Simulation summary

PBEsol gives In5NAs4 [Imm2, orthorhombic] an average volume per atom of 25.1 Å3/atom.
PBEsol predicts that Ti3RuRh2 [P4/mmm] (remark: without LO-TO splitting) has a maximum zone-center phonon frequency (no LO-TO splitting) of 276 cm^-1.
PBEsol gives ordered CaC2N2Se1.5S0.5 [P1, triclinic] a K0 of 30 GPa.
SevenNet-0 (machine-learned potential) predicts that ordered Sc0.5In0.5WN3 [Pm, monoclinic] (biaxially strained by -3% in the (100) plane) has a frequency of the lowest Γ-point optical mode (negative values denote imaginary frequencies) of 44.51 cm^-1.
r²SCAN gives ordered Ba2Sn0.5Si0.5Se4 [Pm, monoclinic] (same cell size and shape as Ba4SnSiS8) a calculated band gap of 1.81 eV.
SevenNet-l3i5 (machine-learned potential) predicts that Cs2Ga2As2O [C2/m, monoclinic] ([100]–[010] shear strain: +4.5%) has a frequency of the lowest Γ-point optical mode (negative values denote imaginary frequencies) of 40.99 cm^-1.
rVV10 predicts that PtTe [R-3m, rhombohedral] (-2.4% uniaxial deformation along [1-100]) has an average volume per atom of 24.3 Å3/atom. In the lab, unstrained PtTe (R-3m) shows a volume of 22.65 Å³/atom (diffraction).
PBEsol+D3 gives ordered In0.5Ga0.25Al0.25Sb0.75As0.25 [P1, triclinic] (remark: doubtful: it includes the strain energy of another functional's geometry) a ΔH_mix relative to In3AlSb3As (Cm) and Ga3AlSb3As (Cm) of 0.698 meV/atom.